{"formula": "CoMgZn12", "sg": "C2/m, #12", "xc": "DFT (PBEsol)", "softest optical mode frequency at q = 0 (negative if unstable) [1/cm]": 53.32}
{"formula": "Ag2InMg2(100) slab", "sg": "P4/mbm, #127", "case": "thickness t = 3.8 Å", "xc": "DFT (PBEsol)", "workfunction [eV]": 3.85}
{"formula": "Ni2SbSn", "sg": "Pmmn, #59", "xc": "r2SCAN meta-GGA", "theoretical band gap [eV]": 0.00}
{"formula": "Rh3Sn4", "sg": "R-3m", "case": "Co substituting for Rh (next to 2 Rh and 6 Sn), 1 in 12", "xc": "HSE06 hybrid DFT", "density of states within about 0.4 eV of the Fermi energy [states/eV per atom]": 0.359}
{"formula": "V5Cr", "sg": "Cmmm", "case": "Mn substituting for V (site 2 of 3), 20% Mn", "xc": "r2SCAN meta-GGA", "lattice parameter along the a axis [Å]": 4.033, "cell parameter along the b axis [Å]": 12.65, "unit-cell edge length c [Å]": 2.896, "average of the 14 shortest interatomic distances from the doping site [Å]": 2.677, "per-atom volume change ΔV/V0 [%]": -4.558}
{"formula": "ordered Ga0.75Al0.25N", "sg": "R3m, #160", "case": "carbon atom occupying a nitrogen lattice site (CN) (site 4 of 4), 1-in-16 replacement", "xc": "HSE06 hybrid DFT", "theoretical max. energy gap near EF [eV]": 2.480, "theoretical HOMO-LUMO gap [eV]": 0.000, "net spin magnetisation per cell [Bohr magnetons]": 1, "largest on-site spin moment [Bohr magnetons]": 0.335, "expt.": "Ga0.75Al0.25N (alloy, P63mc): band gap 3.95 eV (film, 106 nm, 300 K, spectroscopic ellipsometry)"}
{"formula": "Fe5Sn", "sg": "P2/m, #10", "xc": "r2SCAN meta-GGA", "density of states within about 0.4 eV of the Fermi energy [states/eV per atom]": 0.628, "spin polarisation near the Fermi level [%]": -41.84, "largest on-site spin moment [Bohr magnetons]": 2.732}
{"formula": "Co2Fe(110) slab", "sg": "C2/m, #12", "case": "thickness t = 6.8 Å", "xc": "PBEsol+DMFT", "theoretical band gap [eV]": 0.00}
{"formula": "Pb3Sn2S2Te3", "sg": "Cm", "case": "(010) surface, 8.7 Å film", "xc": "rev-vdW-DF2", "remark": "doubtful: it includes the strain energy of another functional's geometry", "surface energy per unit area [J/m²]": 0.41}
{"formula": "anticotunnite Li2S(010) slab", "case": "thickness t = 9.4 Å", "xc": "r2SCAN meta-GGA", "theoretical lowest direct band-gap energy E_dir [eV]": 3.667}
{"formula": "GaPtSc4Zn2", "sg": "R-3m, #166", "case": "hafnium atom occupying a scandium lattice site (HfSc) (8-fold site), 1-in-16 replacement", "xc": "DFT (PBEsol)", "substitutional energy [eV]": 0.50}
{"formula": "B2CoMn", "sg": "Pmc2_1, #26", "xc": "DFT (PBEsol)", "density of states within about 0.4 eV of the Fermi energy [states/eV per atom]": 0.714, "spin polarisation near the Fermi level [%]": -28.72, "largest on-site spin moment [Bohr magnetons]": 1.555}
{"formula": "AuSbSn3", "sg": "P1, #1", "xc": "HSE06 hybrid DFT", "density of states within about 0.4 eV of the Fermi energy [states/eV per atom]": 0.388}
{"formula": "CuLaRuY(110) slab", "sg": "F-43m, #216", "case": "thickness t = 4.9 Å", "xc": "r2SCAN meta-GGA", "surface energy per unit area [J/m²]": 0.78}
{"formula": "CuGaLaMg", "sg": "F-43m, #216", "case": "silver atom occupying a magnesium lattice site (AgMg), 1-in-8 replacement", "xc": "DFT-LDA", "density of states within about 0.4 eV of the Fermi energy [states/eV per atom]": 0.407}
{"formula": "CrGeO4", "sg": "I41md", "case": "(110) surface, 8.8 Å film", "xc": "HSE03", "remark": "doubtful: it includes the strain energy of another functional's geometry", "surface energy per unit area [J/m²]": 1.24}